Simulation summary

According to DFT-PBEsol, Na2AgTiF7 (Cm, monoclinic) has a cell volume per atom of 13.2 Å3/atom. According to DFT-HSE06, Hf2ZnC (P63/mmc, hexagonal) has a cell volume per atom of 16.6 Å3/atom. At the DFT (LDA) level, Zn2Si (P-3m1, trigonal) shows a cell volume per atom of 13.9 Å3/atom. According to PET-OMat-S (machine-learned potential), ScRhCoCd (Imm2, orthorhombic) has a cell volume per atom of 16.0 Å3/atom. At the DFT-HSE06 level, antiperovskite Sr3SnO shows a cell volume per atom of 27.3 Å3/atom. At the PET-OMat-S (machine-learned potential) level, GaAl2As2Sb (I-4m2, tetragonal) (at 1.5 GPa) shows a cell volume per atom of 25.2 Å3/atom. At the DFT-PBEsol level, corundum-type gallium sesquioxide (-3.6% biaxial strain in the (10-10) plane) shows a cell volume per atom of 9.3 Å3/atom. Measurements on unstrained Ga2O3 (C2/m) find a volume of 10.44 Å³/atom (273 K, diffraction). According to DFT-PBEsol, Ag2CuTaTe4 (P-42m) has a cell volume per atom of 29.1 Å3/atom. At the PET-MAD-S 1.6 (machine-learned potential) level, TiV3 (P4/nmm) shows a cell volume per atom of 14.4 Å3/atom. At the DFT-PBEsol level, Ca2Co4B4ON (Cmmm, orthorhombic) (-2.4% uniaxial strain along [100]) shows a cell volume per atom of 10.0 Å3/atom. According to DFT (LDA), Pb2Ge3 (Imma) has a cell volume per atom of 27.8 Å3/atom. At the PET-MAD-S 1.6 (machine-learned potential) level, RaSr2S3 (P-3m1, trigonal) shows a cell volume per atom of 30.2 Å3/atom. According to DFT (LDA), Pd3In (Pm-3m, cubic) (-0.75% biaxial strain in the (111) plane) has a cell volume per atom of 15.1 Å3/atom. At the DFT-r2SCAN level, Fr2AsOCl4F (I4mm, tetragonal) shows a cell volume per atom of 29.6 Å3/atom. According to DFT-PBEsol, ordered Hf0.25Zr0.75O2 (Pm, monoclinic) has a cell volume per atom of 9.9 Å3/atom. At the DFT (LDA) level, Li2PdCu9 (P-3m1, trigonal) shows a cell volume per atom of 11.2 Å3/atom. According to DFT-r2SCAN, Rb2MgGeTe4 (I-42m, tetragonal) (+0.8% biaxial strain in the (100) plane) has a cell volume per atom of 36.3 Å3/atom. At the DFT-PBEsol level, sinoite (disilicon dinitride oxide) (+1.6% biaxial strain in the (100) plane) shows a cell volume per atom of 12.3 Å3/atom. When unstrained Si2N2O (Cmc21) is measured, the volume is 11.70 Å³/atom (diffraction). According to DFT-PBEsol, TaRh2Al (I4/mmm, tetragonal) has a cell volume per atom of 14.5 Å3/atom. At the DFT-PBEsol level, Ta8Al2SiGe (P422) shows a cell volume per atom of 16.4 Å3/atom. According to MACE-MPA-0 (machine-learned potential), 6H-ZnS (P63mc) has a cell volume per atom of 20.2 Å3/atom. In experiments on ZnS (16-layer polytype, P63mc), the volume is 19.78 Å³/atom (diffraction). According to DFT (LDA), Cd2SeTe (I-42d) has a cell volume per atom of 30.4 Å3/atom. According to DFT-PBEsol, SrO2 (strontium dioxide) (Immm, orthorhombic) (+2% uniaxial strain along [100]) has a cell volume per atom of 15.1 Å3/atom. When unstrained SrO2 (I4/mmm) is measured, the volume is 13.76 Å³/atom (diffraction). According to DFT-HSE06, SrPtZn2 (R-3m, rhombohedral) has a cell volume per atom of 22.6 Å3/atom.